Computed values

We ran MVS on Co4Fe3 in I4/mmm, No. 139 and found that its magnetic moment is 2.29 μ_B/atom.

When MnPd9Au2 in P4/mmm is calculated with vdW-DF-cx, the magnetic moment is 0.43 μ_B/atom.

When SnNi2Sb in P-6m2, No. 187 ((11-20)-plane biaxial strain: +1.5%) is calculated with r²SCAN, the density of states within about 0.2 eV of the Fermi energy is 0.490 states/eV per atom, the average electron speed at the Fermi level is 6.565 10⁵ m/s, the strain-induced change in total energy is 4.165 meV atom⁻¹ and the mean biaxial stress (tension positive) is 2.581 GPa.

We ran r²SCAN on Ca2Sr2SiGe in Imma, No. 74 ((001)-plane biaxial strain: -3%) and found that its volume per atom is 30.4 A^3/atom.

When Ga2Al2S5Se in C2, No. 5 ((001)-plane biaxial strain: +1.5%) is calculated with HSE06, the distance from Se to its farthest first-shell neighbor is 2.576 Å and the lattice strain Δd/d0 of the (001) planes is -0.944 %.

When BiNbTi in P4/nmm, No. 129 is calculated with optB88-vdW, the volume per atom is 20.4 A^3/atom.

When Zn2Hg3S5 in R3m, No. 160 is calculated with LDA (remark: doubtful: the gap is so narrow that the bands may be crossed or inverted), the calculated bandgap is 0.03 eV.

We ran rSCAN on FeY2BaO6 in R-3, No. 148 and found that its magnetic moment is 0.40 μ_B/atom.

We ran HSE12s on ZrBa2GeO6 in P4/mmm, No. 123 and found that its calculated smallest valence-to-conduction band gap at the same k-point is 5.394 eV and its median energy of optical excitations is 11.33 eV.

We ran r²SCAN+rVV10 on Mo2O2ICl7 in P1, No. 1 (2 GPa) and found that its calculated bandgap is 0.72 eV.

When CoFe2YC in P4/mmm, No. 123 is calculated with PBEsol, the calculated bandgap is 0.00 eV.

In experiments on C4H4GaI3N2 (P-1) at ambient pressure, the volume is 19.56 Å³/atom (123 K, diffraction). When C4H4GaI3N2 in P-1, No. 2 (2 GPa) is calculated with r²SCAN+D3(BJ), the volume per atom is 17.0 A^3/atom.

We ran MS-PBEl on TiCo2IrSi5 in P3m1 and found that its density of states within about 0.2 eV of the Fermi energy is 0.500 states/eV per atom.

When Al3CrCd2O8 in R-3m, No. 166 is calculated with PBEsol+DMFT, the largest long-lived d-shell local moment in the paramagnetic state is 2.968 μ_B and the max. instantaneous d moment is 3.098 μ_B.

We ran PBEsol on Zn12MoCr2 in I4/m, No. 87 (in the unit cell of Cr2MoAu12) (remark: doubtful: the average over energy may be far from the value at the Fermi level itself, and can even change the other way) and found that its density of states within about 0.4 eV of the Fermi energy is 0.531 states/eV per atom.

When SbGa2NAs2 in Imm2, No. 44 is calculated with SevenNet-l3i5 (machine-learned potential), the volume per atom is 21.4 A^3/atom.

When Ni2La2O5 in C2/c, No. 15 (6 GPa) is calculated with r²SCAN, the distance from La to its farthest first-shell neighbor is 2.860 Å and the (V − V0)/V0 is -4.039 %.

When Ga2BPAs2 in Imm2 (+2% biaxial strain in the (001) plane) is calculated with LDA, the volume per atom is 18.7 A^3/atom.

We ran r²SCAN on SnHgNa2S2Te2 in Fmm2, No. 42 and found that its volume per atom is 32.4 A^3/atom.

When TiAlAgS4 in C2, No. 5 is calculated with HSEsol, the calculated smallest valence-to-conduction band gap at the same k-point is 2.112 eV.

When Ta3Hf3Si4 in Amm2, No. 38 (+1% strain applied along the [100] axis) is calculated with PBEsol, the volume per atom is 16.6 A^3/atom.

We ran AM05 on AlAuSe2 in I-42d, No. 122 and found that its enthalpy of formation is -0.35 eV per atom.

When Pt2BaSi in Pmmn, No. 59 is calculated with optPBE-vdW, the calculated bandgap is 0.00 eV.

When ZnNiSrSi in R3m, No. 160 is calculated with PBEsol, the density of states within about 0.2 eV of the Fermi energy is 0.551 states/eV per atom and the average electron speed at the Fermi level is 4.777 10⁵ m/s.

When C18H14N2O2Te2 in P21/c, No. 14 is calculated with r²SCAN+D3(BJ), the ρ_calc is 2.248 g cm⁻³, the average distance from each atom to its closest neighbor is 1.219 Å, the lattice constant a is 4.310 Å, the length of lattice vector b is 9.615 Å, the cell length c is 19.46 Å and the β angle of the conventional unit cell is 92.16 °.

When SrSc2ZrO6 in P4/mmm (on the lattice of SrAl2ZrO6) is calculated with PBEsol, the calculated bandgap is 1.17 eV.

When Ga4AgCuAs2Te4 in C222, No. 21 is calculated with PBEsol, the volume per atom is 26.4 A^3/atom.

We ran HSE06 on AgNiBa4O8 in Cmmm, No. 65 and found that its calculated bandgap is 0.00 eV.

When Ba2RhPdSn4 in Amm2 (at 6 GPa) is calculated with r²SCAN, the volume per atom is 24.9 A^3/atom.

We ran PBEsol on L21 Co2TiGe and found that its volume per atom is 12.0 A^3/atom.

When GaAu2Ge2 in Cmc21, No. 36 (in the unit cell of Au2GaSn2) is calculated with v2-sregTM, the density of states within about 0.2 eV of the Fermi energy is 0.287 states/eV per atom.

When GaYI2Cl2 in P-1, No. 2 ((001)-plane biaxial strain: +2%) is calculated with rVV10, the volume per atom is 35.9 A^3/atom.